At the N12 level, HfTiNbSn (space group P4mm) shows a volume of 19.0 Å³/atom.

At the DFT (PBEsol) level, Ir7Sn (space group Fm-3m) shows a volume of 14.6 Å³/atom.

At the HSE06+D3(BJ) level, Pd3TaTeSe7 (space group Pm) shows a volume of 20.3 Å³/atom.

According to DFT (LDA), Nb₅Sb (space group Cmmm) has a volume of 17.9 Å³/atom.

According to DFT (r2SCAN), InB₄P₄Sb (space group R3m) has a volume of 15.5 Å³/atom.

At the DFT (PBEsol) level, La₂Mn₃ZnSi₄ (space group P4̄m2) (spin-restricted) shows a volume of 16.5 Å³/atom.

At the rev-vdW-DF2 level, VSe₂ (space group R3m) (pressurized to 0.5 GPa) shows a volume of 19.6 Å³/atom.

According to HISS+SOC, TaNi₂Al₅ (space group I4/mmm) (pressurized to 6 GPa) has a volume of 13.2 Å³/atom.

According to HSE06+D3, Sb₂STe₂ (space group P2/m) has a volume of 29.9 Å³/atom.

According to PET-OMAD-S (machine-learned potential), In₃Ga₄SbAs₆ (space group R3m) has a volume of 25.9 Å³/atom.

According to PET-OMAD-S (machine-learned potential), Zr₂MoC₂ (space group P4/mbm) has a volume of 12.6 Å³/atom.

According to hybrid DFT (HSE06), Ti₃GaN₂ (space group P6₃/mmc) (pressurized to 7.5 GPa) has a volume of 11.2 Å³/atom.

According to DFT (r2SCAN), Y₄AuHg (space group P4/mmm) has a volume of 27.8 Å³/atom.

According to hybrid DFT (HSE06), Rb₂PbBr₄ (space group C2/m) (remark: doubtful: it relaxed to a cell whose proportions differ from the given one's by over 8%) has a volume of 39.4 Å³/atom.

According to DFT (r2SCAN), BaMg₂Si₂O₇ (space group C2/c) (+1.5% biaxial strain parallel to (001)) has a volume of 13.4 Å³/atom. In the lab, unstrained BaMg2Si2O7 (C2/c) shows a volume of 13.19 Å³/atom (diffraction).

According to PET-MAD-S 1.6+D3(BJ) (machine-learned potential), ScOI (space group C2/m) has a volume of 22.1 Å³/atom.

At the DFT (PBEsol) level, Mg₃NbAu₄ (space group P4/mmm) shows a volume of 17.1 Å³/atom.

According to TM, IrSb (space group Fm3̄m) has a volume of 19.3 Å³/atom.

At the hybrid DFT (HSE06) level, Ag₈Sn (space group I4/mmm) shows a volume of 18.3 Å³/atom.

At the MACE-MPA-0 (machine-learned potential) level, Ti2Al (space group Cmcm) shows a volume of 16.5 Å³/atom.

At the DFT (PBEsol) level, Cs2WBr4I2 (space group I4/mmm) shows a volume of 35.0 Å³/atom.

According to MACE-MPA-0 (machine-learned potential), TaNb₂Si₂ (space group P4/mbm) (-0.8% biaxial strain parallel to (110)) has a volume of 15.5 Å³/atom.

According to DFT (PBEsol), Sc₄BP₂ (space group I4/mmm) has a volume of 18.1 Å³/atom.

At the DFT (PBEsol) level, Ba₅Ga₅Si (space group P6̄m2) shows a volume of 29.1 Å³/atom.

At the r2SCAN+rVV10 level, AlB₃N₃As (space group Pm) shows a volume of 10.0 Å³/atom.

According to HSE06+D3(BJ), C₁₆H₆N₄O₄ (space group P2₁) (pressurized to 1.5 GPa) has a volume of 9.9 Å³/atom. As measured, C16H6N4O4 (P21) at ambient pressure has a volume of 10.83 Å³/atom (100 K, diffraction).

At the hybrid DFT (HSE06) level, Nb₃Ga₂ (space group P4/mbm) shows a volume of 16.6 Å³/atom. Measurements on Nb3Ga2 (P4/mbm) find a volume of 16.77 Å³/atom (diffraction).

At the DFT (PBEsol) level, HfGa2-type TiAl₂ (+1% biaxial strain parallel to (001)) shows a volume of 15.8 Å³/atom. In experiments on unstrained TiAl2 (Cmmm), the volume is 16.09 Å³/atom (diffraction).

According to DFT (r2SCAN), Na₃ScCl₆ (space group R3) has a volume of 24.6 Å³/atom.

At the DFT (PBEsol) level, Cu₂HgSiSeTe₃ (space group Cm) (Cm configuration, 50% heteroatomic pairs) shows a volume of 26.2 Å³/atom.

According to LAK, ordered Ba₀.₇₅Sr₀.₂₅Po (space group Pm3̄m) has a volume of 47.2 Å³/atom.

At the DFT (PBEsol) level, Mn₅CuGe₂ (space group Amm2) (uniaxial strain ∥ [010]: -1%) shows a volume of 11.6 Å³/atom.